{"formula": "As4S3Te3", "sg": "R3m, rhombohedral", "xc": "r2SCAN+rVV10", "average electron effective mass [m₀]": 0.23}
{"formula": "wurtzite aluminium antimonide", "case": "-4.5% biaxial strain in the (0001) plane, other dimensions held", "xc": "PBEsol", "average electron effective mass [m₀]": 0.27, "experiment": "unstrained AlSb (F-43m): electron mass = 0.29 m_e (conductivity, X minima)"}
{"formula": "wurtzite gallium mononitride", "sg": "P63mc, hexagonal", "case": "-2% biaxial strain in the (0001) plane", "xc": "AM05", "average electron effective mass [m₀]": 0.17, "experiment": "unstrained GaN (wurtzite, P63mc): electron mass = 0.2 m_e"}
{"formula": "Cd4Mg2S3Se3", "sg": "P3m1, trigonal", "xc": "GLLB-SC", "average electron effective mass [m₀]": 0.19}
{"formula": "GeSi5N8", "sg": "I-4, tetragonal", "case": "+1.6% biaxial strain in the (001) plane, other dimensions held", "xc": "LDA", "average electron effective mass [m₀]": 0.65}
{"formula": "lithium manganese vanadium oxide Li2MnV3O8", "sg": "R3m, rhombohedral", "case": "-1.5% uniaxial strain along [0001]", "xc": "revTPSS", "average electron effective mass [m₀]": 1.79}
{"formula": "arsenious sulfide (As2S3)", "sg": "C2/m, monoclinic", "case": "on the lattice of As2Se3", "xc": "PBE+rVV10L", "average electron effective mass [m₀]": 0.20}
{"formula": "tungsten molybdenum sulfide WMoS4", "sg": "R3m, rhombohedral", "case": "+2.4% biaxial strain in the (0001) plane, other dimensions held", "xc": "GFN1-xTB (tight binding)", "remark": "doubtful: it relaxed to a cell whose proportions differ from the given one's by over 8%", "average electron effective mass [m₀]": 0.79}
{"formula": "PbAl2HfO6", "sg": "R32", "xc": "PBEsol", "average electron effective mass [m₀]": 0.93}
{"formula": "GeSi3O8", "sg": "C2, monoclinic", "xc": "PBE+D3", "average electron effective mass [m₀]": 0.60}
{"formula": "Sb2Ge3O9", "case": "two-dimensional structure, +1% uniaxial strain in its plane, at right angles to a shortest lattice vector", "xc": "r2SCAN", "average electron effective mass [m₀]": 5.28}
{"formula": "MgZrO3", "sg": "Pm-3m", "xc": "r2SCAN", "average electron effective mass [m₀]": 0.30}
{"formula": "AlInGaScO6", "sg": "Cm, monoclinic", "case": "+0.8% uniaxial strain along [010]", "xc": "PBEsol", "average electron effective mass [m₀]": 0.33}
{"formula": "Y2GaInN4", "sg": "R3m", "xc": "LAK", "average electron effective mass [m₀]": 0.40}
{"formula": "aluminum copper indium oxide AlCu2InO4", "sg": "P-3m1, trigonal", "xc": "PBE", "average electron effective mass [m₀]": 0.52}
{"formula": "zinc cadmium tungsten oxide ZnCdW2O8", "sg": "P2, monoclinic", "xc": "PBE", "average electron effective mass [m₀]": 1.71}
{"formula": "Al3P2As", "sg": "Pmm2, orthorhombic", "case": "+2.4% shear strain between [001] and [100]", "xc": "r2SCAN", "average electron effective mass [m₀]": 0.31}
{"formula": "Cd3MgS2Se2", "sg": "P3m1, trigonal", "xc": "PBEsol", "average electron effective mass [m₀]": 0.12}
{"formula": "GeSi5", "sg": "Imm2, orthorhombic", "case": "+2.4% shear strain between [100] and [001]", "xc": "GFN1-xTB (tight binding)", "average electron effective mass [m₀]": 0.34}
{"formula": "rock-salt rubidium bromide", "sg": "Fm-3m, cubic", "case": "-3% uniaxial strain along [001]", "xc": "PBE+D3(BJ)", "average electron effective mass [m₀]": 0.37}
{"formula": "Zn2Mg2STe3", "sg": "Pm, monoclinic", "case": "+1.6% biaxial strain in the (001) plane", "xc": "PBEsol", "average electron effective mass [m₀]": 0.12}
{"formula": "sodium yttrium gold chloride Na2YAuCl6", "sg": "Fm-3m, cubic", "case": "at 6 GPa", "xc": "WC", "average electron effective mass [m₀]": 0.42}
{"formula": "Ga3PAs2", "sg": "Cmc21, orthorhombic", "case": "on the lattice of Al3PAs2", "xc": "PBEsol", "average electron effective mass [m₀]": 0.14}
{"formula": "CuInGeS4", "sg": "I-4", "case": "+2.4% biaxial strain in the (001) plane, other dimensions held", "xc": "PBE", "average electron effective mass [m₀]": 0.19}